Task: estimate the r²SCAN result for TlK₅O₄ (Pmmn).
Answer: volume 21.6 Å³ per atom

Experiment gives Fe2O3 (C2/c) a volume of 10.07 Å³/atom (293 K, diffraction).
Q: What does HSE06 give for Fe₂O₃ (C2/c)?
A: The volume is 10.8 Å³ per atom.

Task: estimate the r²SCAN result for Ti₂NaKO₄ (R-3m).
Answer: volume 11.6 Å³ per atom

Measurements on Gd2S3 (Pnma) find a volume of 22.06 Å³/atom (293 K, diffraction).
Q: What does PBE give for Gd₂S₃ (P-4m2)?
A: The volume is 23.2 Å³ per atom.

Task: estimate the PBE result for Au₃Cr (Pm-3m).
Answer: volume 17.4 Å³ per atom

Q: What does r²SCAN give for Cs2SrCaBi2 (P21/m)?
A: The volume is 44.2 Å³ per atom.

Q: What does r²SCAN give for BaGdCuTe2Se (Cmcm)?
A: The volume is 29.6 Å³ per atom.

Task: estimate the r²SCAN result for MnCuF₄ (P2₁/c).
Answer: volume 11.4 Å³ per atom

Q: What does PBE give for AlCuF₆ (P2₁/c)?
A: The volume is 11.8 Å³ per atom.

Task: estimate the r2SCAN+U result for FeCoCsF₆ (C2/m).
Answer: volume 15.9 Å³ per atom

Q: What does r²SCAN give for Ba₄Rb₂S₅ (P-3m1) (spin-restricted)?
A: The volume is 34.2 Å³ per atom.

Task: estimate the r²SCAN result for Be₂Co₃Si (P-3m1).
Answer: volume 9.1 Å³ per atom

Experiment gives MnF2 (P42/mnm) a volume of 13.11 Å³/atom (diffraction).
Q: What does r2SCAN+U give for MnF₂ (Aea2)?
A: The volume is 11.9 Å³ per atom.

Q: What does PBE give for Bi₂SiO₅ (Cmc2₁)?
A: The volume is 14.6 Å³ per atom.

As measured, SiP2 (Pa-3) has a volume of 15.28 Å³/atom (diffraction).
Task: estimate the r²SCAN result for pyrite-type SiP2 (Pa-3).
Answer: volume 15.6 Å³ per atom

Task: estimate the r2SCAN+U+rVV10 result for Ca2MnFeO5 (Pnma).
Answer: volume 12.2 Å³ per atom

Q: What does r²SCAN give for U₈C₇As₄ (P2/m)?
A: The volume is 18.1 Å³ per atom.

Q: What does r²SCAN give for ZrYO₂N (Pna2₁)?
A: The volume is 13.1 Å³ per atom.

Task: estimate the HSEsol result for LaSeI (P6₃/mmc).
Answer: volume 28.5 Å³ per atom

Task: estimate the r²SCAN result for NaAlGeO4 (Pmc21).
Answer: volume 9.2 Å³ per atom

Task: estimate the HSE06 result for PdGeF₈ (Imm2).
Answer: volume 12.2 Å³ per atom

Task: estimate the PBE result for AlZnLi₂ (F-43m).
Answer: volume 15.0 Å³ per atom

Task: estimate the r²SCAN result for ReAgBa₂O₆ (C2/m).
Answer: volume 15.0 Å³ per atom

Q: What does PBE give for PdErGe (P-62m)?
A: The volume is 19.1 Å³ per atom.